{"formula": "InTeS2", "sg": "#166", "xc": "r²SCAN", "volume [Å3/atom]": 25.6}
{"formula": "sulvanite-type Cu3TaSe4", "sg": "#215", "xc": "r2SCAN+rVV10", "volume [Å3/atom]": 22.1}
{"formula": "NaInTe2", "sg": "#140", "xc": "r2SCAN+rVV10", "volume [Å3/atom]": 30.9, "measured": "volume = 31.53 Å³/atom (diffraction)"}
{"formula": "Cr3RhN", "sg": "#221", "xc": "r2SCAN+rVV10", "volume [Å3/atom]": 12.0}
{"formula": "NdPd4As2", "sg": "P42/mnm", "xc": "r²SCAN", "volume [Å3/atom]": 17.5}
{"formula": "ZnInAsS", "sg": "#160", "xc": "r2SCAN+rVV10", "volume [Å3/atom]": 24.0}
{"formula": "MnFe5Co6", "sg": "#71", "xc": "r²SCAN", "volume [Å3/atom]": 11.5}
{"formula": "Ti2Sn3", "sg": "Cmce", "xc": "r2SCAN+rVV10", "volume [Å3/atom]": 20.7}
{"formula": "W17O47", "sg": "P2/m", "xc": "r²SCAN", "volume [Å3/atom]": 13.4, "measured": "volume = 13.41 Å³/atom (diffraction)"}
{"formula": "Bi2Ge3O9", "sg": "#176", "xc": "HSE06+D3", "volume [Å3/atom]": 14.7, "measured": "volume = 14.86 Å³/atom (diffraction)"}
{"formula": "LaAsTe", "sg": "#62", "xc": "r²SCAN", "volume [Å3/atom]": 28.9, "measured": "volume = 28.05 Å³/atom (153 K, diffraction)"}
{"formula": "BaTa2O6", "sg": "#162", "xc": "r2SCANh", "volume [Å3/atom]": 15.6}
{"formula": "Zn2PI", "sg": "#122", "xc": "r²SCAN", "volume [Å3/atom]": 25.7}
{"formula": "AlNbO4", "sg": "P2/c", "xc": "HSE06", "volume [Å3/atom]": 10.0}
{"formula": "Ti3Sn7O20", "sg": "#38", "xc": "r²SCAN", "volume [Å3/atom]": 11.6}
{"formula": "Fe2Pt", "sg": "#141", "xc": "r²SCAN", "volume [Å3/atom]": 13.4}
{"formula": "Sc4Pt3Ga", "sg": "#166", "xc": "r²SCAN", "volume [Å3/atom]": 18.0}
{"formula": "Al2VO5", "sg": "#63", "xc": "r²SCAN", "volume [Å3/atom]": 10.0}
{"formula": "In3AlSb4", "sg": "P-43m", "xc": "HSE06", "volume [Å3/atom]": 33.5}
{"formula": "La2O2Te", "sg": "I4/mmm", "xc": "r²SCAN", "volume [Å3/atom]": 22.4, "measured": "volume = 22.13 Å³/atom (diffraction)"}
{"formula": "orthorhombic Rb2MoO4", "sg": "#62", "xc": "r2SCAN+U", "volume [Å3/atom]": 20.5, "measured": "Rb2MoO4 (C2/m): volume = 20.24 Å³/atom (diffraction)"}
{"formula": "ZnAlBS4", "sg": "#82", "xc": "r²SCAN", "volume [Å3/atom]": 18.7}
{"formula": "Mg2CdZn2Te5", "sg": "#5", "xc": "r²SCAN", "volume [Å3/atom]": 31.9}
{"formula": "beta-V2O5", "xc": "r2SCAN+D4", "volume [Å3/atom]": 11.3, "measured": "V2O5 (Pmmn): volume = 12.91 Å³/atom (diffraction)"}
{"formula": "GeSeS", "sg": "I212121", "xc": "r2SCANh", "volume [Å3/atom]": 26.1}
{"formula": "Ba2SrUO6", "sg": "R-3", "xc": "r²SCAN", "volume [Å3/atom]": 17.4}
{"formula": "Mg6SeS5", "sg": "#12", "xc": "r²SCAN", "volume [Å3/atom]": 18.1}
{"formula": "LaRhSn", "sg": "#189", "xc": "r²SCAN", "volume [Å3/atom]": 23.0}
{"formula": "Dy2Pd2Ga", "sg": "#15", "xc": "r²SCAN", "volume [Å3/atom]": 20.3}
{"formula": "Y2O2(CN2)", "sg": "#164", "xc": "rev-vdW-DF2", "volume [Å3/atom]": 13.9}
{"formula": "MgHf3N4", "sg": "#221", "xc": "r²SCAN", "volume [Å3/atom]": 11.3}
{"formula": "α-Sr3(PO4)2", "sg": "#166", "xc": "r²SCAN", "volume [Å3/atom]": 12.8, "measured": "volume = 12.76 Å³/atom (300 K, diffraction)"}